Simulation summary

Q: What does r2SCAN+rVV10 give for tetragonal K<sub>4</sub>Cu<sub>3</sub>Cl<sub>8</sub> [I4/mmm]?
A: The mass per unit volume is 2.66 g cm⁻³.

Task: estimate the DFT-PBE result for trigonal Th<sub>2</sub>N<sub>2</sub>S [P-3m1].
Answer: formation energy per atom -1.99 eV/atom

Q: What does DFT (r2SCAN) give for monoclinic Cs<sub>3</sub>BaF<sub>5</sub> [P2/m]?
A: The magnetization M is 0.00 Bohr magnetons per atom.

Task: estimate the DFT-PBE result for monoclinic CsCaPS<sub>4</sub> [P2<sub>1</sub>].
Answer: V/N 28.8 Å³ per atom

Q: What does r2SCAN+U give for RbNi2F6 [Fd-3m]?
A: The mass per unit volume is 4.13 g cm⁻³, the E<sub>hull</sub> (compound itself excluded from the hull) is 21 meV per atom and the electronic DOS g(E<sub>F</sub>) is 0.16 per eV per atom.

Q: What does DFT (r2SCAN) give for tetragonal MnTh<sub>3</sub>Sb<sub>3</sub>N<sub>3</sub> [P4/nmm]?
A: The mass per unit volume is 8.48 g cm⁻³, the E<sub>hull</sub> (compound itself excluded from the hull) is -4 meV per atom, the cohesion energy is 5.69 eV/atom and the electronic DOS g(E<sub>F</sub>) is 0.08 per eV per atom.

Measurements on Cs2SnI2Br4 (alloy, Fm-3m) find an optical gap of 1.63 eV (film, UV-vis-NIR absorption edge).
Q: What does DD-r2SCANH with spin-orbit coupling give for Cs2SnI2Br4 [I4/mmm]?
A: The calculated band gap is 2.31 eV.

Q: What does the Bethe-Salpeter equation (on r2SCAN's bands) give for cubic K<sub>2</sub>MoO<sub>4</sub> [Fd-3m] (gap: HSE06)?
A: The Bethe-Salpeter binding energy E<sub>b</sub> of the first singlet exciton is 3.171 eV, the E(first bright exciton) − E(S<sub>1</sub>) is 303 meV, the total oscillator strength of the lowest bright exciton is 0.65 per nm³, the first bright exciton's oscillator strength in its most strongly absorbed polarisation is 0.6 per nm³ and the ΔE<sub>ST</sub> is 488.4 meV.